DFT results

crystal & space group & system & method & remark & result & lab value \\
\hline
Hg₂Te₃Zn & C2 & - & PET-OMat-S (machine-learned potential) & without LO-TO splitting & highest zone-center phonon 182 cm⁻¹ & - \\
BaCaO₆Sn₂ & P4/mmm & - & HSE06@PBE & - & computed smallest direct gap 3.724 eV & - \\
F₃PY₂ & Cmmm & P = 2 GPa & DFT-PBEsol & - & computed smallest direct gap 0.883 eV & - \\
VPtS4 & C2/m & - & DFT-PBE & doubtful: it includes the strain energy of another functional's geometry & formation energy -0.6 eV per atom & - \\
L10 CoNi & P4/mmm & P = 15 GPa & SevenNet-0 (machine-learned potential) & - & lowest optical phonon at the zone centre (negative if imaginary) 223.2 cm⁻¹ & - \\
InS (indium monosulfide) & C2/m & under biaxial strain of +1% in the (001) plane & revPBE+D3(BJ) & without LO-TO splitting & highest zone-center phonon 293 cm⁻¹ & unstrained InS (Pnnm): highest zone-centre phonon 317.6 cm⁻¹ (single crystal, 300 K, Raman scattering) \\
L1₁-ordered CuPt & - & - & DFT-PBE & - & formation energy -0.2 eV per atom & - \\
CdPbTe₂ & P3m1 & - & r2SCAN+D3(BJ) & - & computed smallest direct gap 1.716 eV & - \\
ordered GaSb₀.₅As₁.₅ & Imm2 & - & PET-MAD-S 1.6 (machine-learned potential) & - & shear modulus (Hill average) 26.80 GPa; Young's modulus (Hill average) 66.48 GPa; Poisson's ratio (Hill average) 0.240; longitudinal speed of sound in a polycrystal 3.781 km/s; transverse speed of sound in a polycrystal 2.211 km/s; elastic Debye temperature 251.2 K & - \\
ordered CoGe₀.₄Si₀.₆ & P4/mmm & P = 8 GPa & DFT-PBE & - & density of states within about 0.2 eV of the Fermi level 0.513 states/eV per atom; spin polarisation near the Fermi level -26.90 %; largest spin moment on one atom 0.660 μB & - \\
MgZnO2 & P3m1 & - & SCAN & doubtful: it includes the strain energy of another functional's geometry & formation energy -2.3 eV per atom & - \\
Hf3ZrN4 & Cmmm & - & r2SCAN+D3(BJ)-ATM & - & elastic Debye temperature 536.0 K & - \\
Ga₆S₂Se₃Te & P321 & under biaxial strain of -2.4% in the (0001) plane & HSE06@PBE & - & computed band gap 2.0 eV & - \\
rock-salt magnesia & - & under biaxial strain of +0.8% in the (001) plane & GW (G0W0 from PBE) & - & computed smallest direct gap 7.073 eV & unstrained MgO (magnesia, Fm-3m): band gap 7.8 eV \\
BaO₆PbTi₂ & Amm2 & uniaxial [001] strain of +0.8% & DFT-PBEsol & - & lattice constant a 7.829 Å; lattice constant b 5.638 Å; lattice constant c 5.737 Å; density 7.033 g/cm³; mean distance to the nearest neighbour 2.026 Å; shortest distance from Ba to its first shell of neighbours 2.767 Å & - \\
BiGeScTe₄ & - & two-dimensional crystal & DFT (LDA) & doubtful & ionization energy 5.9 eV & - \\
LiRu3Si2 & P6/mmm & - & SevenNet-l3i5 (machine-learned potential) & - & volume 16 Å³ per atom & - \\
CuO₆Zn₅ & P3m1 & - & AM05 & doubtful & magnetic moment 0.0 μB per atom & - \\
La2YTaO7 & Cmmm & - & PET-MAD-S 1.6 (machine-learned potential) & - & volume 15 Å³ per atom & - \\
Pr (praseodymium) & Fm3̄m & - & DFT-PBEsol & - & density of states within about 0.2 eV of the Fermi level 6.242 states/eV per atom; mean Fermi velocity 1.440 10⁵ m/s; spin polarisation near the Fermi level 68.95 %; shear modulus (Hill average) 20.28 GPa; Young's modulus (Hill average) 47.34 GPa; elastic constant C11 32.28 GPa & Pr (P63/mmc): shear modulus 13.2 GPa, Young's modulus 35.9 GPa \\
BiSb6 & C2/m & - & MACE-MPA-0 (machine-learned potential) & - & formation energy 0.0 eV per atom & - \\
MoTe₂ (molybdenum ditelluride) & - & two-dimensional crystal, strained +1.2% along both in-plane axes & DFT (LDA) & - & ionization energy 5.2 eV & - \\
AlCuPt & Imm2 & - & DFT-PBEsol & - & density of states within about 0.2 eV of the Fermi level 0.298 states/eV per atom; mean Fermi velocity 9.091 10⁵ m/s & - \\
ZnSnP₂ (zinc tin phosphide) & Pmn2₁ & - & DFT (LDA) & - & density 4.671 g/cm³; mean distance to the nearest neighbour 2.371 Å; lattice constant a 3.972 Å; lattice constant b 7.903 Å; lattice constant c 5.572 Å & ZnSnP2 (chalcopyrite, I-42d): density 4.52 g/cm³ (298 K, X-ray) \\